{"compound": "Cu1 Sc1 Se4 Zn2", "space_group": "I-42m, no. 121", "system": "(001) in-plane biaxial strain of -1%", "method": "PBE", "remark": "doubtful", "⟨σ_∥⟩ (tension positive) [GPa]": -0.586}
{"compound": "ZrSiO4", "space_group": "I-4m2", "method": "PBE", "ΔE_f [eV per atom]": -2.86, "measured": "ZrSiO4 (I41/amd): formation enthalpy -2035 kJ/mol, or -3.516 eV/atom (powder, 298 K, oxide melt solution calorimetry)"}
{"compound": "As2 Cr2 I2 V1", "space_group": "C2/m, no. 12", "system": "(001) in-plane biaxial strain of +2%", "method": "SevenNet-0 (machine-learned potential)", "E_strained − E_unstrained [meV atom⁻¹]": 4.373, "⟨σ_∥⟩ (tension positive) [GPa]": 1.484}
{"compound": "Al1 B7 N8", "space_group": "Pmm2, no. 25", "system": "at a pressure of 2 GPa", "method": "GFN1-xTB (tight binding)", "volume [Å³ per atom]": 9.3}
{"compound": "As1 Cd2 P3 Sn2", "space_group": "Fmm2, no. 42", "method": "r2SCAN+D3(BJ)", "remark": "doubtful: it includes the strain energy of another functional's geometry", "ΔE relative to the C2 configuration [meV atom⁻¹]": 24.30}
{"compound": "manganous bromide", "system": "atomically thin sheet, strained +1.5% along both in-plane axes", "method": "PBE", "electron affinity χ [eV]": 4.42}
{"compound": "LiCu2P2", "space_group": "I4/mmm", "system": "+2.4% uniaxial strain along [001]", "method": "PET-OMat-S (machine-learned potential)", "volume [Å³ per atom]": 14.5, "measured": "unstrained LiCu2P2 (I4/mmm): volume 14.43 Å³/atom (diffraction)"}
{"compound": "Mg1 S2 Se1 Zn2", "space_group": "P3m1, no. 156", "system": "(0001) in-plane biaxial strain of +3%", "method": "vdW-DF-C09", "E_strained − E_unstrained [meV atom⁻¹]": 14.64, "⟨σ_∥⟩ (tension positive) [GPa]": 3.321}